DFT results

Formula  Space group  Method  Result  observed
AlIn3SbAs3  Pmm2, No. 25  PET-OMAD-S (machine-learned potential)  lowest ω_opt(Γ) (< 0 if imaginary) 49.19 cm⁻¹  -
CoMn  Pm-3m  r2SCAN+rVV10  density of states N(E) averaged over approximately E_F ± 0.4 eV 0.776 states/eV per atom; spin polarisation of the electronic states near the Fermi level 68.48 %; maximum site-projected spin moment 3.081 Bohr magnetons  -
AuNaRb3ICl2  Pm, No. 6  PBEsol  electron band mass 0.64 m_0  -
chalcopyrite silver aluminium selenide  I-42d, No. 122  MACE-MPA-0 (machine-learned potential)  volume 25.4 Å³/atom  volume 23.83 Å³/atom (diffraction)